DFT results

With r2SCAN, we obtain for SrIrNi [Imma, No. 74] (+1.6% [100] uniaxial strain) a lattice constant a of 5.331 Å, a lattice constant b of 5.343 Å, a lattice constant c of 7.525 Å, a density of 10.49 g/cm³, a mean distance to the nearest neighbour of 2.814 Å and a shortest distance from Ni to its first shell of neighbours of 2.664 Å. With PBEsol, we obtain for K2S3 [Cmc21, No. 36] (+1.6% [100] uniaxial strain) a lattice constant a of 7.283 Å, a lattice constant b of 9.939 Å, a lattice constant c of 7.278 Å, a density of 2.199 g/cm³, a mean distance to the nearest neighbour of 2.506 Å and a shortest distance from K to its first shell of neighbours of 3.079 Å. In experiments on K2S3 (Cmc21), a = 7.309, b = 9.914, c = 7.473 Å (diffraction, on the paper's own axes). In experiments on unstrained K2S3 (Cmc21), the density is 2.146 g/cm³ (X-ray density). Calculations on CoAuCuBi3 [P-3m1, No. 164] (-1.6% equibiaxial strain in (11-20)) with r2SCAN yield a lattice constant a of 4.307 Å, a lattice constant c of 15.81 Å, a density of 12.17 g/cm³, a mean distance to the nearest neighbour of 2.659 Å, a shortest distance from Co to its first shell of neighbours of 2.501 Å and a longest distance from Co to its first shell of neighbours of 2.778 Å. With r²SCAN+D3(BJ), we obtain for C6N6S3 [P21] (at 2 GPa) a lattice constant a of 4.686 Å, a lattice constant b of 9.503 Å, a lattice constant c of 9.776 Å, a density of 1.988 g/cm³, a mean distance to the nearest neighbour of 1.343 Å and a mean distance from the S site to its first shell of neighbours of 1.648 Å. Calculations on C4HN5 [P21/c] (+0.5% uniaxial strain along [100]) with r²SCAN+D3(BJ) yield a lattice constant a of 6.011 Å, a lattice constant b of 10.89 Å, a lattice constant c of 7.513 Å, a density of 1.613 g/cm³, a mean distance to the nearest neighbour of 1.196 Å and a shortest distance from H to its first shell of neighbours of 1.023 Å. Experimentally, C4HN5 (P21/c) has a = 6.016, b = 11.217, c = 7.562 Å (single crystal, 200 K, single-crystal X-ray diffraction, on the paper's own axes). Calculations on Mn2FeCoNi2 [P3m1, No. 156] with r2SCAN yield a lattice constant a of 4.030 Å, a lattice constant c of 5.100 Å, a density of 7.917 g/cm³, a mean distance to the nearest neighbour of 2.460 Å, a shortest distance from Co to its first shell of neighbours of 2.439 Å and a longest distance from Co to its first shell of neighbours of 2.915 Å. Calculations on AuIn2 [Pnma, No. 62] (-0.8% equibiaxial strain in (100)) with r2SCAN yield a lattice constant a of 7.605 Å, a lattice constant b of 4.141 Å, a lattice constant c of 8.549 Å, a density of 10.53 g/cm³, a mean distance to the nearest neighbour of 2.806 Å and a shortest distance from In to its first shell of neighbours of 2.741 Å. Measurements on unstrained AuIn2 (Fm-3m) find a density of 10.3 g/cm³. With PBE+U, we obtain for Gd4Ru7Ge6 [Im-3m, No. 229] a lattice constant a of 8.427 Å. Calculations on MgPt2Al [P4/mmm, No. 123] with r2SCAN yield a lattice constant a of 2.907 Å, a lattice constant c of 7.075 Å, a density of 12.26 g/cm³, a mean distance to the nearest neighbour of 2.659 Å, a shortest distance from Mg to its first shell of neighbours of 2.826 Å and a longest distance from Mg to its first shell of neighbours of 2.907 Å. Calculations on Ta4VW [C2/m] with r2SCAN yield a lattice constant a of 10.30 Å, a lattice constant b of 3.222 Å, a lattice constant c of 6.451 Å, a density of 15.64 g/cm³, a mean distance to the nearest neighbour of 2.759 Å and a β of the conventional cell of 108.1 °. Calculations on FeCo3Si2 [C2/m, No. 12] with PBEsol yield a lattice constant a of 6.619 Å, a lattice constant b of 3.937 Å, a lattice constant c of 4.859 Å, a density of 7.585 g/cm³, a mean distance to the nearest neighbour of 2.307 Å and a β of the conventional cell of 92.98 °. With PBEsol, we obtain for YbPt5 [Cm, No. 8] (+1% equibiaxial strain in (001)) a lattice constant a of 9.123 Å, a lattice constant b of 5.304 Å, a lattice constant c of 5.197 Å, a density of 18.64 g/cm³, a mean distance to the nearest neighbour of 2.707 Å and a shortest distance from Pt to its first shell of neighbours of 2.607 Å. Calculations on Co4PtNi3 [C2/m] (-0.75% biaxial strain in the (100) plane) with PBEsol yield a lattice constant a of 16.93 Å, a lattice constant b of 2.518 Å, a lattice constant c of 4.271 Å, a density of 11.44 g/cm³, a mean distance to the nearest neighbour of 2.450 Å and a shortest distance from Pt to its first shell of neighbours of 2.479 Å. With r2SCAN, we obtain for CaPdBN [P4/nmm, No. 129] (+2% equibiaxial strain in (110)) a lattice constant a of 3.791 Å, a lattice constant c of 7.760 Å, a density of 5.103 g/cm³, a mean distance to the nearest neighbour of 1.871 Å, a shortest distance from B to its first shell of neighbours of 1.369 Å and a longest distance from B to its first shell of neighbours of 1.369 Å. When unstrained CaPdBN (tetragonal, P4/nmm) is measured, a = 3.774, c = 7.609 Å. With r2SCAN, we obtain for TiNi5 [Cmmm, No. 65] (-0.75% equibiaxial strain in (001)) a lattice constant a of 3.503 Å, a lattice constant b of 10.49 Å, a lattice constant c of 3.595 Å, a density of 8.584 g/cm³, a mean distance to the nearest neighbour of 2.459 Å and a shortest distance from Ti to its first shell of neighbours of 2.478 Å. With r2SCAN, we obtain for V2GaC [R-3m, No. 166] a lattice constant a of 2.920 Å, a lattice constant c of 19.36 Å, a density of 6.399 g/cm³ and a mean distance to the nearest neighbour of 2.185 Å. Experimentally, V2GaC (P63/mmc) has a density of 6.39 g/cm³ (theoretical density from lattice parameters).